Calculated properties

RuAlO4 (I41md, No. 109) by DFT (r2SCAN) -> V/N 9.8 Å^3/atom
ZnTlF3 (P63/mmc, No. 194) by DFT (r2SCAN) -> V/N 14.5 Å^3/atom
WLuN3 (R3c, No. 161) by DFT (r2SCAN) -> V/N 12.1 Å^3/atom
Al10Fe2Ce (Cmcm, No. 63) by DFT (r2SCAN) -> V/N 15.6 Å^3/atom
W5N6 (P63/mcm, No. 193) by DFT (r2SCAN) -> V/N 10.5 Å^3/atom
Cu2ZnSiTeS3 (P1) by r²SCAN+rVV10 -> V/N 19.6 Å^3/atom
Cu2Ti3O (P4132, No. 213) by DFT (r2SCAN) -> V/N 12.6 Å^3/atom
AlCo4Zr (F-43m, No. 216), spin-unpolarized by DFT (r2SCAN) -> V/N 12.4 Å^3/atom
ScPr8Cs24Sb15O48 (P3m1, No. 156) by DFT (r2SCAN) -> V/N 23.4 Å^3/atom
V5K3O14 (P31m, No. 157) by DFT (r2SCAN) -> V/N 14.9 Å^3/atom [lab value: volume = 14.72 Å³/atom (100 K, diffraction)]
AlLiK2P2 (Ibam, No. 72) by r²SCAN+rVV10 -> V/N 22.6 Å^3/atom
chalcopyrite ZnGeP2 (I-42d) by r²SCANh -> V/N 19.9 Å^3/atom [lab value: volume = 20.05 Å³/atom (diffraction)]
ZnRhSr2 (R3m, No. 160) by DFT (r2SCAN) -> V/N 32.5 Å^3/atom
InO2H (Pmn21, No. 31) by DFT (r2SCAN) -> V/N 10.0 Å^3/atom [lab value: volume = 9.80 Å³/atom (diffraction)]
B2S2O9 (C2, No. 5) by r²SCAN+rVV10 -> V/N 10.4 Å^3/atom
CrGa15Cu16Se24S8 (P1, No. 1) by DFT (r2SCAN) -> V/N 20.9 Å^3/atom
Ir5TiSc2B2 (P4/mbm, No. 127) by DFT (PBEsol) -> V/N 13.4 Å^3/atom
CrWB (Pnma, No. 62) by DFT (r2SCAN) -> V/N 10.7 Å^3/atom
Al4GaFe7 (P-3m1, No. 164) by DFT (r2SCAN) -> V/N 12.6 Å^3/atom
Fe23Y3Gd3 (R3m, No. 160) by DFT (r2SCAN) -> V/N 15.4 Å^3/atom
FeNiSi (Pnma) by DFT (r2SCAN) -> V/N 11.4 Å^3/atom
AgNiSc2 (P4/mmm, No. 123) by DFT (r2SCAN) -> V/N 17.7 Å^3/atom
InHgPSe (R3m, No. 160) by r²SCAN+rVV10 -> V/N 27.0 Å^3/atom
Sr8Rh16B16F (C2), no spin by DFT (r2SCAN) -> V/N 14.9 Å^3/atom